* bismuth iron oxide (R3m), at 12 GPa: r2SCAN DOS near E_F (about ±0.2 eV) 0.398 states/eV per atom, spin polarisation near the Fermi level -53.28 %, largest on-site spin moment 3.243 μB [observed: BiFeO3 (rhombohedrally distorted perovskite, R3c) at ambient pressure: ordered moment = 4.11 μB (single crystal, for Fe)]
* triiron silicide (Pm-3n): PBEsol magnetization M 1.52 μB per atom [observed: Fe3Si (Fm-3m): saturation moment per atom = 1.2 μB (saturation magnetization)]
* InGa2As2Sb (P3m1), -1.2% uniaxial strain along [1-100]: PBE+D3(BJ) atomic volume 27.2 Å^3/atom
* TiSnSi2O8 (P3): rigid-ion Morse (force field) atomic volume 19.5 Å^3/atom